Computed values

[hybrid DFT (HSE06)] Cu2 Lu1 O4 (I41/a): density of states N(E) averaged over approximately E_F ± 0.4 eV = 0.131 states/eV per atom, near-E_F spin polarization = 100 %, largest local magnetic moment (spin contribution) = 0.480 Bohr magnetons
[DFT-PBEsol] rutile GeO2 (P42/mnm), -2% uniaxial strain along [110]: lowest zone-centre optic mode frequency (negative when imaginary) = 147.4 cm-1, mean high-frequency relative permittivity = 4.368, long-wavelength index of refraction (isotropic average) = 2.090; vs experimental value: unstrained GeO2 (P42/mnm): electronic permittivity 4.4 (along c); unstrained GeO2 (crystalline, 6-coordinated Ge, P42/mnm): refractive index 2.016 (at 589 nm, mean over crystal directions if anisotropic)
[DFT-PBEsol] Au1 I1 Li2 (Fm-3m): lowest zone-centre optic mode frequency (negative when imaginary) = 46.51 cm-1
[DFT (r2SCAN)] Co1 Rh3 (Pm-3m): lattice constant a = 3.760 Å, density ρ = 11.49 g/cm³, average distance from each atom to its closest neighbor = 2.658 Å
[HSEsol] Au1 Cu1 Li1 P1 Se4 (I-4): reciprocal of the direction-averaged inverse hole effective mass = 0.815 mₑ
[DFT-PBEsol] Mo3 Nb4 Ti2 (P-3m1): resistivity ρ at 300 K = 33.4 μΩ cm
[PET-OMat-S (machine-learned potential)] Si3 Ti2 V1 (Amm2), (100) biaxial strain, ε_∥ = +1.6%, ε_⊥ = 0: E_strain = 6.493 meV/atom, average of the two in-plane principal stresses (tension taken as positive) = 4.468 GPa
[DFT (r2SCAN)] ordered SnSi1.5Ge0.5C2 (I-4m2): formation energy from the elements = 0.38 eV atom⁻¹